Computed values

With r²SCAN, we obtain for scandium chromium aluminum carbide (Sc2Cr4Al3C3) (C2/m, no. 12) a max. atomic moment of 1.36 μB, a saturation magnetisation μ_0M_s of 0.00 T, an absolute spin polarisation at the Fermi level of 0.0 % and an energy change from FM to the most stable non-FM ordering of -33 meV per magnetic atom.

Calculations on MnAlSiN3 (Cc, no. 9) with r²SCAN yield a max. atomic moment of 3.89 μB, a saturation magnetisation μ_0M_s of 0.00 T and an energy change from FM to the most stable non-FM ordering of -141 meV per magnetic atom.

With r2SCAN+U, we obtain for silver nickel fluoride (AgNiF3) (P-31m, no. 162) a max. atomic moment of 1.75 μB, a saturation magnetisation μ_0M_s of 0.00 T and an energy change from FM to the most stable non-FM ordering of -4 meV per magnetic atom.

With r²SCAN, we obtain for lithium silver iron fluoride (LiAgFeF6) (C2/c, no. 15) a max. atomic moment of 3.88 μB, a saturation magnetisation μ_0M_s of 0.00 T and an energy change from FM to the most stable non-FM ordering of -2 meV per magnetic atom.

With r2SCAN+rVV10, we obtain for the Y-Th-Ni-Zn compound Y2Th4Ni2Zn (Immm, no. 71) (remark: the magnetic order is undecided) a max. atomic moment of 0.12 μB, a saturation magnetisation μ_0M_s of 0.08 T, an absolute spin polarisation at the Fermi level of 9 % and an energy change from FM to the most stable non-FM ordering of 2 meV per magnetic atom.

With r²SCAN, we obtain for Cs2OsO4 (Amm2) a max. atomic moment of 0.66 μB, a saturation magnetisation μ_0M_s of 0.00 T and an energy change from FM to the most stable non-FM ordering of -59 meV per magnetic atom.

Experimentally, EuTiO3 (I4/mcm) has a saturation moment per atom of 1.346 μB (perovskite, slightly tetragonal at low temperature, powder, SQUID magnetometry). Calculations on europium titanium oxide (EuTiO3) (I4/mcm, no. 140) with HSE yield a max. atomic moment of 6.77 μB, a saturation magnetisation μ_0M_s of 0.00 T and an energy change from FM to the most stable non-FM ordering of -1 meV per magnetic atom.

When MnSb2 (Pnnm) is measured, the ordered moment is 2.7 μB (for Mn, 4 K, powder neutron diffraction). Calculations on marcasite-type MnSb2 with r²SCAN yield a max. atomic moment of 3.55 μB, a saturation magnetisation μ_0M_s of 0.00 T, an absolute spin polarisation at the Fermi level of 0.0 % and an energy change from FM to the most stable non-FM ordering of -8 meV per magnetic atom.

With r2SCAN+U, we obtain for strontium cobalt manganese oxide (Sr2CoMnO6) (I4/mmm, no. 139) a max. atomic moment of 2.75 μB, a saturation magnetisation μ_0M_s of 0.71 T, an absolute spin polarisation at the Fermi level of 36 % and an energy change from FM to the most stable non-FM ordering of 31.8 meV per magnetic atom.

Calculations on the Ni-Cu compound Ni3Cu (P4/nmm, no. 129) with r²SCAN (remark: the magnetic order is undecided) yield a max. atomic moment of 0.82 μB, a saturation magnetisation μ_0M_s of 0.55 T, an absolute spin polarisation at the Fermi level of 65 % and an energy change from FM to the most stable non-FM ordering of 0.0 meV per magnetic atom.

With r2SCAN+rVV10, we obtain for potassium platinum bismuth sulfide (KPt3BiS2) (R-3m, no. 166) (remark: the magnetic order is undecided) a max. atomic moment of 0.20 μB, a saturation magnetisation μ_0M_s of 0.00 T, an absolute spin polarisation at the Fermi level of 0.0 % and an energy change from FM to the most stable non-FM ordering of 0.0 meV per magnetic atom.

With r2SCAN+U+rVV10, we obtain for alpha-MnC2O4·2H2O a max. atomic moment of 4.28 μB, a saturation magnetisation μ_0M_s of 0.00 T and an energy change from FM to the most stable non-FM ordering of -4 meV per magnetic atom.